Calculated properties

With r²SCAN+U+rVV10, we obtain for LiCrPO$_{4}$ [P2$_{1}$/m, monoclinic] a volume of 10 Å³ per atom.

With DFT-r2SCAN, we obtain for CrThS$_{3}$ [Pnma, orthorhombic] a calculated least direct gap of 0.75 eV.

With DFT-r2SCAN, we obtain for EuTiF$_{6}$ [Fm$\bar{3}$m, cubic] a largest atomic moment of 6.52 μB, a magnetisation of 0.53 T and a lead of parallel spins over the best other order of 17 meV per magnetic atom.

Calculations on MnV$_{2}$O$_{7}$ [P2$_{1}$/c, monoclinic] with r²SCAN+U yield a volume of 15 Å³ per atom.

Calculations on RbTi3O5N [C2/m] with r²SCAN+rVV10 yield a shear modulus of 35 GPa and a Young's modulus of 91 GPa.

With DFT-r2SCAN, we obtain for SrCaFe$_{2}$O$_{6}$ [Pmn2$_{1}$, orthorhombic] a largest atomic moment of 3.45 μB, a magnetisation of 0.00 T, a size of the spin polarisation at Fermi level of 0.0 % and a lead of parallel spins over the best other order of 0.0 meV per magnetic atom.

Calculations on Tl$_{2}$NiF$_{4}$ [I4/mmm, tetragonal] with r²SCAN+U yield a largest atomic moment of 1.73 μB, a magnetisation of 0.00 T and a lead of parallel spins over the best other order of -47 meV per magnetic atom.

Calculations on KMg$_{4}$Sb$_{3}$ [R$\bar{3}$m, rhombohedral] with DFT-HSE06 yield a calculated band gap of 1.2 eV.

With DFT-r2SCAN, we obtain for K$_{2}$AgCuF$_{6}$ [R3, rhombohedral] an energy of formation of -2.2 eV per atom.

Calculations on YSc3O6 [C2/c] with DFT-PBE yield a density of 3.81 g/cm³, an energy above competing phases of 115 meV/atom and a cohesive energy of 6.97 eV/atom.

When PdF2 (P42/mnm) is measured, the volume is 13.87 Å³/atom (diffraction). With DFT-PBE, we obtain for PdF$_{2}$ [Fd$\bar{3}$m, cubic] a volume of 19 Å³ per atom.

With DFT-r2SCAN, we obtain for Ni$_{5}$Be$_{4}$P [R$\bar{3}$m, rhombohedral] a density of 6.58 g/cm³, an energy above competing phases of 44 meV/atom, a cohesive energy of 4.61 eV/atom and a states at Fermi level of 0.38 per eV per atom.